Calculated properties

At the DFT-r2SCAN level, wolframite-type gallium orthotantalate (P2/c) (+0.5% uniaxial strain along [100]) shows a theoretical band-gap energy of 4.1 eV. When unstrained GaTaO4 (P2/c) is measured, the band gap is 4.61 eV (powder, diffuse reflectance).

According to DFT-HSE06, F$_2$Fe$_2$OSe$_2$Sr$_2$ (I4/mmm) (at 8 GPa) (remark: doubtful) has a theoretical band-gap energy of 1.3 eV.

At the r2SCAN+SOC level, Ag3Tl3TeSe5 (Cm) shows a theoretical band-gap energy of 0.0 eV.

At the HISS level, CN$_5$Zr$_6$ (P4/mmm) shows a theoretical band-gap energy of 0.0 eV.